Comparing methods with experiment: band gap

### Mn3Ga (I4/mmm)
| source | value | notes |
|---|---|---|
| r²SCAN | 0.00 eV | calculated |
| expt. | 0 eV | tetragonal DO22, a metal, no gap |

### Nb6Sn5 (Immm)
| source | value | notes |
|---|---|---|
| r²SCAN | 0.00 eV | calculated |
| expt. | 0 eV | a metal, no gap |

### SrAg2GeS4 (I-42m)
| source | value | notes |
|---|---|---|
| r²SCAN | 0.76 eV | calculated |
| HSE06 | 1.36 eV | calculated |
| DD-r2SCANH with spin-orbit coupling | 1.78 eV | calculated |
| HSE06+D3 | 1.38 eV | calculated |
| r2SCAN+rVV10 | 0.73 eV | calculated |
| expt. | 1.73 eV | tetragonal Ag2BaGeS4 type, powder, diffuse reflectance |

### Li4GeS4 (Pnma)
| source | value | notes |
|---|---|---|
| HSE06 | 3.65 eV | calculated |
| LDA | 2.26 eV | calculated |
| r²SCAN | 2.97 eV | calculated |
| PBE | 2.47 eV | calculated |
| PBE0 | 4.38 eV | calculated |
| expt. | 4.13 eV | orthorhombic |

### MnP-type FeAs (Pnma)
| source | value | notes |
|---|---|---|
| PBE | 0.00 eV | calculated |
| r²SCAN | 0.00 eV | calculated |
| PBEsol | 0.00 eV | calculated |
| LDA | 0.00 eV | calculated |
| vdW-DF-cx | 0.00 eV | calculated |
| expt. | 0 eV | metallic, no gap |

### LaPtIn (P-62m)
| source | value | notes |
|---|---|---|
| HSE06 | 0.00 eV | calculated |
| LDA | 0.00 eV | calculated |
| PBEsol | 0.00 eV | calculated |
| PBE | 0.00 eV | calculated |
| r²SCAN | 0.00 eV | calculated |
| expt. | 0 eV | a metal, no gap |

### LuN (Fm-3m)
| source | value | notes |
|---|---|---|
| GW (G₀W₀@HSE06) | 1.14 eV | calculated |
| PBE0 | 1.53 eV | calculated |
| r²SCAN | 0.20 eV | calculated |
| HSE06 | 0.85 eV | calculated |
| LDA | 0.00 eV | calculated |
| expt. | 1.6 eV | rock-salt |

### ZrIrSi (Pnma)
| source | value | notes |
|---|---|---|
| PBEsol | 0.00 eV | calculated |
| PBE | 0.00 eV | calculated |
| LDA | 0.00 eV | calculated |
| HSE06 | 0.00 eV | calculated |
| r²SCAN | 0.00 eV | calculated |
| expt. | 0 eV | a metal, no gap |

### ZnMoO4 (P-1)
| source | value | notes |
|---|---|---|
| HSE06 | 5.10 eV | calculated |
| r²SCAN | 3.90 eV | calculated |
| GW (G₀W₀@r2SCAN) | 5.93 eV | calculated |
| LDA | 3.34 eV | calculated |
| PBE0 | 6.08 eV | calculated |
| expt. | 3.96 eV | optical gap, roughly, as the cut-off of a 2 mm thickness, at an unstated temperature, by optical transmission, on a single crystal |

### skutterudite CeRu4As12
| source | value | notes |
|---|---|---|
| r²SCAN | 0.00 eV | calculated |
| HSE06 | 0.00 eV | calculated |
| expt. | 0.1 eV | optical gap, filled skutterudite, optical |

### La2Co2O3Se2 (I4/mmm)
| source | value | notes |
|---|---|---|
| HSE06 | 2.71 eV | calculated |
| r²SCAN | 0.30 eV | calculated |
| expt. | 1.4 eV | optical gap, powder, absorption onset |

### U2Pt2In (P42/mnm)
| source | value | notes |
|---|---|---|
| r²SCAN | 0.00 eV | calculated |
| LDA | 0.00 eV | calculated |
| GAM | 0.00 eV | calculated |
| PBEsol | 0.00 eV | calculated |
| expt. | 0 eV | metallic, no gap |